Formula; Space group; Case; Method; Remark; Calculated electronic band gap [eV]; measured
4H-SiC; P63mc; started as P63mc; SCAN; -; 2.6; band gap 3.26 eV (4H, 300 K)
Ge1 Si3; P-6m2; +1.5% (11-20) biaxial strain; WC; -; 0.1; -
Hf2 O6 Sn1; P-3m1; -; HSE06@PBE; -; 4.1; -
fluorite ceric oxide; -; uniaxially strained by -2% along [110]; HSE; -; 3.5; unstrained CeO2 (fluorite, Fm-3m): band gap 3.23 eV (diffuse reflectance)
Al1 As5 Ga4; I-4m2; -; rSCAN; -; 0.9; Al0.2Ga0.8As (alloy, F-43m): band gap 1.7 eV (film, host layers of quantum well solar cell)
O4 Ti1 W1; Pnc2; -; r²SCAN; -; 0.0; -
Lu1 O8 Sc1 Ta2; P2; -; PBE0; -; 6.5; -
Al1 Ga2 N3; P-3m1; at 8 gigapascals; PW91; -; 1.9; Al1 Ga2 N3 (alloy, P63mc): band gap 4.09 eV (film, photoluminescence peak)
Si3 Sn1; P-4m2; [001]–[100] shear strain: +2.4%; SCAN; -; 0.3; -
iron monoxide; Fm-3m; +0.8% (111) biaxial strain; GGA-PBEsol; -; 0.0; -
Hf1 O6 Pb1 Sr1 Ti1; Pmm2; -; HSE; -; 3.7; -
AlBN2; P-3m1; -; HSE; -; 3.5; -
C1 Pb1 S1 Sn1; R3m; -; DFT-LDA; doubtful: so small a gap may close between the k-points; 0.1; -
alpha-stannous sulfide; -; -; rVV10; -; 1.0; band gap 1.1 eV (herzenbergite, indirect)
Tl3AsS3; R3m; -; HSE; -; 1.2; -
Ba1 O6 Sr1 Zr2; Cmmm; -; PBE0@PBE; -; 5.7; -